DFT-r2SCAN run on HfCu₂Al (P6₃/mmc) finished: unit cell dimension a = 4.178 Å, c lattice constant = 7.915 Å, ρ = 9.233 g/cc, mean nearest-neighbour (NN) spacing = 2.556 Å, minimum interatomic distance = 2.513 Å
DFT-r2SCAN run on InGa₅P₄As₂ (Pm), Se_As (next to 2 Ga and 2 In), substituted fraction x = 1/4 finished: unit cell dimension a = 6.925 Å, b = 3.946 Å, c lattice constant = 9.726 Å, ⟨d_NN⟩ (dopant site, 4-fold coordination) = 2.604 Å, ΔV_atom/V_atom = 1.105 %
DFT-PBEsol run on Sn₂Mo₂S₇Te (Cm), Nb_Mo, substituted fraction x = 1/6 (remark: doubtful: the cell isn't fully relaxed) finished: electronic DOS in a window of about ±0.4 eV centered on the Fermi energy = 0.396 states/eV per atom
vdW-DF3-opt1 run on Ta3In2Se6 (R32), (10-11) surface, 5.0 Å film (remark: doubtful) finished: vacuum work function = 4.52 eV
rev-vdW-DF2 run on Sn₄PtS₁₀ (C2/m) finished: cell volume per atom = 22.2 Å3/atom
vdW-DF-C09 run on MgRh₂NiN (P4/mmm) finished: electronic DOS in a window of about ±0.4 eV centered on the Fermi energy = 0.736 states/eV per atom
DD-PBE0 run on SrCa₂PbTe₄ (P2/m), Bi_Te (next to 3 Ca, 1 Pb and 2 Sr), substituted fraction x = 1/16 finished: total spin magnetic moment of the cell = 0.999 μ_B
PBEsol+U run on ScInCrF₆ (C2), (100) surface plane, 11.6 Å thick film finished: largest atomic spin magnetic moment = 3.793 μ_B
DFT-PBEsol run on Zr3TiS8, sheet finished: calculated largest E_g near the Fermi energy = 0.566 eV, calculated E_LUMO − E_HOMO = 0.566 eV
mBEEF run on Zn₂V₃O₈ (C2/m) finished: largest atomic spin magnetic moment = 1.155 μ_B
MACE-MPA-0 (machine-learned potential) run on CaCu3Si2Ge2O12 (C2/m) finished: modulus of rigidity (Hill average) = 127.9 GPa, isotropic Young's modulus in the Voigt–Reuss–Hill (VRH) scheme = 320.4 GPa, highest zone-center phonon frequency of the computed cell = 665.4 cm^-1, energy relative to the composition-weighted average of CaCu₃Ge₄O₁₂ and CaCu₃Si₄O₁₂ in their Im-3 forms = 4.061 meV per atom, Poisson's ratio (Voigt–Reuss–Hill average) = 0.253, polycrystalline longitudinal elastic wave velocity v_l = 8.327 km/s
PET-MAD-S 1.6 (machine-learned potential) run on magnesium tetraboride (Pnma) finished: cell volume per atom = 9.0 Å3/atom [expt.: volume 9.04 Å³/atom (diffraction)]
AM05 run on AlB2-type CrB2 (P6/mmm), Al substituting for Cr, 12.5% Al finished: electronic DOS in a window of about ±0.4 eV centered on the Fermi energy = 0.638 states/eV per atom, spin polarization ratio near the Fermi energy = 40.27 %, total spin magnetic moment of the cell = 8.12 μ_B, largest atomic spin magnetic moment = 1.319 μ_B
DFT-HSE06 run on CaAuZn₂Ge (I4mm), neutral v_Zn, relative to the pure elements, supercell of 25 atoms (remark: doubtful: it includes the strain energy of another functional's geometry) finished: formation energy = 1.34 eV
HISS run on A15 Nb₃Ir (remark: doubtful: the average over energy may be far from the value at the Fermi level itself, and can even change the other way) finished: electronic DOS in a window of about ±0.4 eV centered on the Fermi energy = 0.412 states/eV per atom
rev-vdW-DF2 run on Bi₄STe₅ (P1) finished: calculated largest E_g near the Fermi energy = 0.455 eV, calculated E_LUMO − E_HOMO = 0.455 eV